We ran DFT-r2SCAN on tetragonal Zr4PdZn intermetallic [P4/mmm] and found that its volume is 20.1 Å³ per atom.

We ran r²SCAN+rVV10 on monoclinic strontium hafnium telluride (SrHfTe3) [C2] and found that its volume is 36.2 Å³ per atom.

When orthorhombic V6WRu intermetallic [Amm2] is calculated with DFT-r2SCAN, the volume is 13.5 Å³ per atom.

When triclinic CrW3(PO4)6 [P1] is calculated with r²SCAN+U, the volume is 13.6 Å³ per atom.

When tetragonal yttrium tin silicide (Y5SnSi2) [I4/mcm] is calculated with DFT-r2SCAN, the volume is 25.9 Å³ per atom.

When triclinic C10H6N2O4 [P-1] is calculated with r²SCAN+rVV10, the volume is 9.8 Å³ per atom. In the lab, it shows a volume of 10.78 Å³/atom (diffraction).

We ran r²SCAN+U on Li3FeP8O24 [C2] and found that its volume is 11.7 Å³ per atom.

When monoclinic Fe3GeC [C2/c] is calculated with DFT-r2SCAN, the volume is 11.2 Å³ per atom.

When tetragonal MgZr2Pt intermetallic [P4mm] is calculated with DFT-r2SCAN, the volume is 20.2 Å³ per atom.

When AgMnSe2 [P-3m1] is calculated with DFT-r2SCAN, the volume is 20.3 Å³ per atom.

We ran DFT-r2SCAN on tetragonal niobium tin boride (Nb5SnB2) [I4/mcm] and found that its volume is 15.4 Å³ per atom.

When NbPd2Se3 [P21/m] is calculated with r²SCAN+rVV10, the volume is 20.9 Å³ per atom.

We ran DFT-r2SCAN on tetragonal ZrPt6Al intermetallic [P4/mmm] and found that its volume is 15.5 Å³ per atom.

When orthorhombic RaGe6N8 [Imm2] is calculated with DFT-r2SCAN, the volume is 14.0 Å³ per atom.

We ran DFT-r2SCAN on hexagonal EuNiGeH2 [P6_3/mmc] and found that its volume is 12.7 Å³ per atom.

When tetragonal Cs2Rb5O2Cl3 [I4/mmm] is calculated with r²SCAN+rVV10, the volume is 33.2 Å³ per atom.

When rhombohedral Tl7SbSe6 [R3] is calculated with r²SCAN+rVV10, the volume is 31.1 Å³ per atom.

We ran DFT-r2SCAN on Sc2Fe9Al8 [R-3m] and found that its volume is 14.0 Å³ per atom.

When monoclinic nickel iron selenide (NiFeSe4) [C2/m] is calculated with r²SCAN+rVV10, the volume is 18.6 Å³ per atom.

We ran DFT-r2SCAN on orthorhombic cerium copper germanide (Ce3Cu4Ge4) [Immm] and found that its volume is 18.9 Å³ per atom.

We ran DFT-r2SCAN on orthorhombic SrCaSn3 intermetallic [Cmcm] and found that its volume is 32.5 Å³ per atom.

We ran DFT-r2SCAN on cubic Ni4PtIn intermetallic [F-43m] and found that its volume is 12.7 Å³ per atom.

We ran r²SCAN+U+rVV10 on orthorhombic sodium iron bromide (NaFeBr3) [Ama2] and found that its volume is 30.1 Å³ per atom.

We ran DFT-r2SCAN on Rb2Pb(CO3)2 [R-3m] and found that its volume is 16.1 Å³ per atom.

We ran r²SCAN+U on monoclinic potassium lanthanum cerium oxide (K3La2CeO6) [C2/m] and found that its volume is 18.4 Å³ per atom.

When tetragonal FrCs8 intermetallic [I4/mmm] is calculated with DFT-r2SCAN, the volume is 122.9 Å³ per atom.

We ran DFT-r2SCAN on tetragonal niobium ruthenium boride (Nb2RuB2) [P4/mnc] and found that its volume is 11.8 Å³ per atom.

When La12CuIn3 [P4/mmm] is calculated with DFT-r2SCAN, the volume is 31.9 Å³ per atom.

We ran DFT-r2SCAN on Ca2PdPtZn [Imm2] and found that its volume is 21.0 Å³ per atom.

We ran r²SCAN+rVV10 on triclinic C10H10S8 [P-1] and found that its volume is 13.3 Å³ per atom.

When triclinic C16H19ClFN [P-1] is calculated with r²SCAN+rVV10, the volume is 9.2 Å³ per atom.

We ran r²SCAN+rVV10 on wurtzite AgI and found that its volume is 34.6 Å³ per atom. Measurements on AgI (P63mc) find a volume of 34.03 Å³/atom (diffraction).